DFT results

1. Na3VO4 (space group Pmn21): r2SCAN meta-GGA optical dielectric constant calculated with r2SCAN 2.55
2. BeBCN3 (space group P21): AFQMC on cohesion (against r2SCAN) ΔE_coh (AFQMC − DFT) -0.09 eV per atom
3. MgAl2Se4 (space group R-3m): G0W0@r2SCAN G0W0-corrected r2SCAN minimum direct band gap 2.88 eV, difference between the direct and fundamental band gaps (G0W0 from r2SCAN) 0.00 eV
4. TlLuSe2 (space group P63/mmc): HSE06 hybrid DFT theoretical smallest direct gap 2.70 eV
5. CsLiH2 (space group P4/nmm): DFT (PBE) V/N 19 Å³/atom
6. CuNi(OH)2F2 (space group Fdd2): r2SCAN meta-GGA V/N 9 Å³/atom
7. Ba4Pb3O10 (space group I4/mmm): r2SCAN meta-GGA E_f -2.0 eV per atom
8. FrCaI3 (space group Pnma): r2SCAN+rVV10 V/N 44 Å³/atom
9. Cs2FeF7 (space group I4/mmm): HSE06 hybrid DFT site magnetic moment (max.) 3.22 Bohr magnetons, magnetisation μ_0M 0.00 T, FM stabilisation energy against the most favourable competing order -365 meV per magnetic atom
10. ScMn9Si6 (space group Amm2): r2SCAN meta-GGA net spin moment 1.5 μ_B/atom
11. Hg2IBr3 (space group Pmc21): r2SCAN+rVV10 K_0 11 GPa
12. Ca6Ti6GeF40 (space group C2/m): HSE06 hybrid DFT net spin moment 0.0 μ_B/atom
13. Ca3MnO4 (space group P2/c): r2SCAN+U E_f -2.9 eV per atom
14. cubic KTaO3: r2SCAN+rVV10 volumetric mass density 7.05 g cm⁻³, signed distance to the hull of all other phases (positive above) -96 meV per atom, cohesive energy per atom 6.55 eV per atom; vs observed: density 7.022 g/cm³ (cubic perovskite, calculated from crystal structure)
15. L12 MnZn3 (space group Pm-3m): r2SCAN meta-GGA site magnetic moment (max.) 3.56 Bohr magnetons, magnetisation μ_0M 0.00 T, absolute value of the spin polarization at E_F 0.0 %, FM stabilisation energy against the most favourable competing order -39 meV per magnetic atom; vs observed: MnZn3 (α): ordered moment 2.5 μB (for Mn, neutron diffraction)
16. Co2Pt8Si (space group P4/mmm): r2SCAN meta-GGA E_f -0.2 eV per atom
17. CoICl (space group I212121): r2SCAN+U+rVV10 E_f -0.6 eV per atom
18. rhombohedral HgMnO3: r2SCAN+U V/N 11 Å³/atom
19. ZnTiN2 (space group I-42d): the RPA on the volume (on PBEsol's orbitals) V_0 (RPA) 12.14 Å³/atom
20. KCuMoS4 (space group I-4): r2SCAN meta-GGA optical dielectric constant calculated with r2SCAN 5.43
21. CmHfTa3C5 (space group P21/m): r2SCAN meta-GGA V/N 12 Å³/atom
22. Li3Hg (space group Fm-3m): r2SCAN meta-GGA V/N 17 Å³/atom; vs observed: volume 17.65 Å³/atom (diffraction)
23. Tl3CuBr5 (space group C2/c): r2SCAN meta-GGA site magnetic moment (max.) 0.47 Bohr magnetons, magnetisation μ_0M 0.04 T, FM stabilisation energy against the most favourable competing order 0.0 meV per magnetic atom
24. changchengite (BiIrS): r2SCAN meta-GGA volumetric mass density 12.16 g cm⁻³, signed distance to the hull of all other phases (positive above) -36 meV per atom, cohesive energy per atom 4.46 eV per atom; vs observed: density 12.41 g/cm³ (pyrite type, 298 K, ordered, X-ray density)
25. Ba2SrTl (space group I4/m): r2SCAN+rVV10 volumetric mass density 5.23 g cm⁻³, signed distance to the hull of all other phases (positive above) 23 meV per atom, cohesive energy per atom 2.48 eV per atom, DOS at the Fermi level 0.56 per eV per atom
26. Rb2Na4O3 (space group P-3m1): r2SCAN+rVV10 V/N 18 Å³/atom
27. LaCuSi (space group P63/mmc): r2SCAN meta-GGA V/N 22 Å³/atom; vs observed: volume 21.41 Å³/atom (diffraction)
28. K2PtBr4 (space group P4/mmm): HSE06+D3 V/N 32 Å³/atom
29. Ta3Sb2O10F (space group P1): r2SCAN+rVV10 volumetric mass density 6.78 g cm⁻³, cohesive energy per atom 6.32 eV per atom
30. LiLaO2 (space group Pca21): r2SCAN meta-GGA net spin moment 0.0 μ_B/atom
31. NaIr3O4 (space group Pm-3n): DFT (PBE) volumetric mass density 11.92 g cm⁻³, cohesive energy per atom 5.10 eV per atom, DOS at the Fermi level 1.12 per eV per atom
32. OsVO4 (space group I41md): r2SCAN meta-GGA theoretical bandgap 0.0 eV